formula, space group, case, method, remark, result, experiment
(110)-oriented B1 NpS surface, -, film 9.6 angstroms in thickness, PBEsol+SOC, -, net magnetization 1.72 μB per atom, -
(101̄0)-oriented AuIr₂La₃Mg₃ surface, P6̄2m, film 6.5 angstroms in thickness, r2SCAN+SOC, -, calculated band gap E_g 0.00 eV, -
(001)-oriented NiTa surface, P4/nmm, film 11.5 angstroms in thickness, TM, doubtful: it includes the strain energy of another functional's geometry, E_surf 3.76 J m-2, -
GaMgCa₆, I4/mmm, -, HSE, -, N(E) within ~0.4 eV of E_F 0.634 states/eV per atom, -
Ba3Pt4Sn4, I-43m, -, r²SCAN, -, formation energy -0.82 eV per atom, -
rutile GeO₂, -, -, LDA, -, calculated largest spacing between adjacent energy levels near the Fermi level 1.816 eV; calculated highest occupied to lowest unoccupied eigenvalue gap 1.816 eV, "band gap 4.68 eV (rutile, 10 K, optical absorption)"
InZrY₂C, P4/mmm, "Ag incorporated on the In sublattice, 1 of 6 replaced", r²SCAN, -, substitution energy 1.64 eV, -
BaAgSb, -, "(100) film, about 7 Å thick (on the ordered crystal's own axes), with Au for the outermost Ag", r²SCAN, -, E_vac − E_F 3.31 eV, -
TiSn₂O₄, P4₂/mbc, "Na incorporated on the Sn sublattice, 1 of 8 replaced", r²SCAN, -, c 5.962 Å; mean dopant-site bond length (CN = 3) 2.256 Å; volume change per atom -2.889 %, -
elpasolite FeNaK₂F₆, -, "neutral Na vacancy, simulation box of 40 atoms", r²SCAN, -, total spin moment per cell 19 μ_B; largest local spin magnetic moment μ_spin 4.262 μ_B, -
Ga₉Hf₂Mg, P4/mmm, "neutral Ga antisite on the Hf site, simulation box of 24 atoms", HSE, -, N(E) within ~0.4 eV of E_F 0.350 states/eV per atom, -
Nb₂Cu₃O₈, P1̄, "vanadium incorporated on the Nb sublattice, 1 of 4 replaced", r²SCAN, not the ground state, N(E) within ~0.4 eV of E_F 0.063 states/eV per atom; spin polarization near the Fermi level -33.33 %; total spin moment per cell 6 μ_B; largest local spin magnetic moment μ_spin 0.678 μ_B, -
(100)-oriented SnRu₂U₂ surface, P4/mbm, film 7.5 angstroms in thickness, GGA-PBEsol, -, N(E) within ~0.2 eV of E_F 2.169 states/eV per atom, -
Sc5In4Ga, P4/mmm, "(110) surface, 9.0 Å film", HSE, -, E_vac − E_F 3.78 eV, -
(100)-oriented CuAu₄ surface, I4/m, film 9.6 angstroms in thickness, GGA-PBEsol, -, N(E) within ~0.2 eV of E_F 0.304 states/eV per atom, -
Mg4YPt2, P42/mnm, "(001) surface, 6.7 Å film", r²SCAN, doubtful, N(E) within ~0.2 eV of E_F 0.550 states/eV per atom, -